Computed values

DFT-PBE gives MnSe [P63/mmc] (+1.2% biaxial strain in the (11-20) plane) (remark: not the ground state) a magnetization M of 1.99 μB per atom. DFT-r2SCAN predicts that the iron aluminum oxide Fe2AlO4 [Imma] (in the unit cell of V2AlO4) has a magnetization M of 1.29 μB per atom. DFT-PBEsol gives MnFePt6 intermetallic [P4/mmm] a magnetization M of 1.08 μB per atom. r2SCAN+rVV10 predicts that the strontium ruthenium iron oxide Sr2RuFeO6 [P4/mmm] (remark: doubtful) has a magnetization M of 0.70 μB per atom. DFT-PBE predicts that Mn2CuCoGe2 [P-6m2] (+1.6% uniaxial strain along [1-100], other dimensions held) has a magnetization M of 1.02 μB per atom. DFT-PBE gives Mn3InN [Pm-3m] a magnetization M of 0.70 μB per atom. As measured, it has a saturation moment per atom of 0.618 μB (perovskite, ferromagnetic, per Mn atom). DFT-PBEsol predicts that Mn2OSe [P-4m2] (biaxial ε_∥ = -1%, (001) plane) has a magnetization M of 0.00 μB per atom. DFT-PBEsol predicts that MnPt3Ni2 intermetallic [P2/m] (remark: doubtful) has a magnetization M of 0.56 μB per atom. DFT (LDA) gives LaYFe2O6 [P4/mmm] a magnetization M of 0.59 μB per atom. PBE+D3(BJ) predicts that V2Sn2S7Se [P3m1] (uniaxial [11-20] strain of -1%) has a magnetization M of 0.17 μB per atom. r2SCAN+rVV10 gives FeSbO4 [F222] (biaxial ε_∥ = +1.6%, (100) plane) a magnetization M of 0.00 μB per atom. DFT-PBEsol predicts that ZnMn intermetallic [Pm-3m] has a magnetization M of 1.39 μB per atom. DFT-PBE predicts that NiPd intermetallic [C2/m] has a magnetization M of 0.54 μB per atom. DFT-PBE predicts that the iron phosphide Fe2P [P-62m] has a magnetization M of 0.94 μB per atom. In the lab, it shows a saturation moment per atom of 0.9567 μB (hexagonal Fe2P type, magnetisation). revPBE predicts that MnFe3 intermetallic [P4/mmm] has a magnetization M of 1.83 μB per atom. DFT-PBEsol gives hexagonal Gd2O3 [P-3m1] (-4.5% uniaxial strain along [1-100]) a magnetization M of 2.80 μB per atom.